Within HSEsol, antifluorite Na2S (Fm-3m) is found to have a calculated least direct gap of 3.47 eV. CuSiO3·H2O (R-3) was studied in HSE06+D3, where its calculated least direct gap equals 4.37 eV. Measurements on it find a band gap of 3.8 eV (rhombohedral dioptase, hexahydrate, powder, 300 K, UV-VIS reflectance). Within DFT-HSE06, Ru2TiGe (Fm-3m) is found to have a calculated least direct gap of 0.93 eV. BrInSb$_{2}$Se$_{4}$ (C2/m, #12) was studied in vdW-DF3-opt2, where its calculated least direct gap equals 1.01 eV. Experimentally, BrInSb2Se4 (C2/m) has a band gap of 1.35 eV (UV-vis diffuse reflectance). Within r2SCAN0, Cu$_{3}$SbSe$_{4}$ (I$\bar{4}$2m, #121) is found to have a calculated least direct gap of 1.13 eV. As measured, Cu3SbSe4 (I-42m) has a band gap of 0.31 eV. CdCu$_{2}$S$_{4}$Si (Pmn2$_{1}$, #31) (using the r²SCAN-relaxed structure) was studied in DD-r2SCANH with spin-orbit coupling, where its calculated least direct gap equals 2.51 eV. Experimentally, it has a band gap of 2.45 eV (orthorhombic). Within G₀W₀@r2SCAN, zinc blende CdTe (cell and ions relaxed in r2SCAN+rVV10) is found to have a calculated least direct gap of 1.80 eV. When CdTe (F-43m) is measured, the band gap is 1.43 eV (zincblende, 298 K). Within LC-ωPBE, β-NaFeO2-type GaLiSe$_{2}$ (using the r²SCAN-relaxed structure) is found to have a calculated least direct gap of 7.83 eV. Experiment gives it a band gap of 3.65 eV (single crystal, 298 K). N$_{2}$O$_{6}$Sr (Pa$\bar{3}$, #205) was studied in DFT-HSE06, where its calculated least direct gap equals 5.98 eV. Within B3LYP, half-Heusler HfPdSn is found to have a calculated least direct gap of 2.13 eV. Within optB86b-vdW, GdH$_{2}$NO$_{5}$ (P2$_{1}$, #4) is found to have a calculated least direct gap of 3.36 eV. Within DFT-PBE, Cl$_{4}$Ti (P2$_{1}$/c, #14) (remark: it relaxed far from the starting structure) is found to have a calculated least direct gap of 3.50 eV. Within LAK, CaGeO$_{3}$ perovskite (Pnma, #62) is found to have a calculated least direct gap of 3.05 eV. rhombohedral AgO$_{3}$Ta (R3c, #161) (using the r²SCAN-relaxed structure) was studied in LC-ωPBE, where its calculated least direct gap equals 8.83 eV. Within r2SCAN0, normal spinel Al$_{2}$MgO$_{4}$ (using the r²SCAN-relaxed structure) is found to have a calculated least direct gap of 8.44 eV. chalcopyrite CdP$_{2}$Si was studied in HSE06+D3, where its calculated least direct gap equals 1.93 eV. When it is measured, the smallest direct gap is 2.71 eV (chalcopyrite, 90 K, thermoreflectance). demicheleite-(Cl) (BiClS) (cell and ions relaxed in r2SCAN+rVV10) was studied in evGW0, where its calculated least direct gap equals 3.02 eV. In the lab, BiClS (Pnma) shows a band gap of 1.9 eV (powder). Na2Te (Fm-3m) was studied in DFT (LDA), where its calculated least direct gap equals 2.06 eV. Cr$_{2}$O$_{4}$Si (Fddd, #70) was studied in LAK, where its calculated least direct gap equals 2.66 eV. Cu$_{2}$Rb$_{2}$S$_{4}$Ti (P4$_{2}$/mcm, #132) (using the r²SCAN-relaxed structure) was studied in r2SCAN0, where its calculated least direct gap equals 3.92 eV. spinel Co$_{3}$S$_{4}$ was studied in r2SCAN+D3, where its calculated least direct gap equals 0.56 eV. Within PBE0, Bi$_{2}$Mo$_{3}$O$_{12}$ (P2$_{1}$/c, #14) is found to have a calculated least direct gap of 4.73 eV. As measured, it has a band gap of 2.88 eV. Within DFT-HSE06, K3Cr2P3S12 (P21/c) (remark: it relaxed far from the starting structure) is found to have a calculated least direct gap of 3.09 eV. Within revTPSS, I$_{5}$Nb (P$\bar{1}$, #2) is found to have a calculated least direct gap of 1.02 eV.